Computed values

crystal, space group, case, method, remark, calculated band-gap energy [eV], expt.
orthorhombic LiSb3O4Br2, #38, biaxially strained by -2% in the (100) plane, DD-RSH-CAM, -, 2.9, -
orthorhombic Ni2In, #62, "+1.5% [001] uniaxial strain, lateral dimensions fixed", GAM, -, 0.0, -
monoclinic Fr3CuAg2Bi2, #12, "C2/m ordering, 33% unlike pairs", DFT (PBEsol), -, 0.8, -
tetragonal Ba4AsTe2I, #139, keeping the Ba4SbTe2I lattice, hybrid DFT (HSE06), -, 1.5, -
rhombohedral YCuF6, #148, -, rSCAN, -, 1.9, -
monoclinic RbTaI6, #12, -, PBE0, -, 2.2, -
BaGe3O4, P-62c, +1.6% biaxial strain in the (10-10) plane, evGW@r2SCAN, -, 3.8, -
orthorhombic TlSbF8, #38, -, DSH, -, 5.5, -
CS2, R-3c, -, HSE06+D3, -, 4.2, -
rhombohedral RbCuF6, #166, -, hybrid DFT (HSE06), -, 2.5, -
RuPdNi2B2, Fmm2, "-2.4% biaxial strain in the (010) plane, other dimensions held", optB88-vdW, -, 0.0, -
TaW3S7Se, P3m1, -, rev-vdW-DF2, -, 0.0, -
tetragonal β-bismuth(III) oxide, -, biaxially strained by +1% in the (001) plane, HSEsol, -, 2.6, "unstrained Bi2O3 (β, tetragonal, P-421c): band gap = 2.58 eV"
Mn3Ga2Si, Cmmm, -, OFR2, -, 0.0, -
BiSb3Te6, C2/c, -, GAM, -, 0.0, "BiSb3Te6 (alloy, R-3m): band gap = 0.17 eV (FTIR absorption edge)"
orthorhombic NbRuO4, #65, -, DFT (PBEsol), -, 0.0, -
tetragonal cupric oxide, #131, +4.5% [001]/[100] shear strain, hybrid DFT (HSE06), doubtful, 0.9, -
V3MoC4, I4/mmm, -, hybrid DFT (HSE06), -, 0.0, -
cubic Hf3AuN, #221, biaxially strained by -1% in the (110) plane, DFT (PBEsol), -, 0.0, -
Nb4SiC3 MAX phase, -, keeping the Nb4GaC3 lattice, DFT (PBEsol), -, 0.0, -
CuFe5Se8, F-43m, -, M06-SX, doubtful, 0.0, -
C6H6S6, P21/c, at 6 GPa, HSE06+D3, -, 3.2, -
triclinic C26H34N4, #2, -, r2SCAN+D3(BJ), doubtful: the cell isn't fully relaxed, 1.8, -
monoclinic NiIr2Se4, #12, -1.6% uniaxial deformation along [001], hybrid DFT (HSE06), -, 0.0, -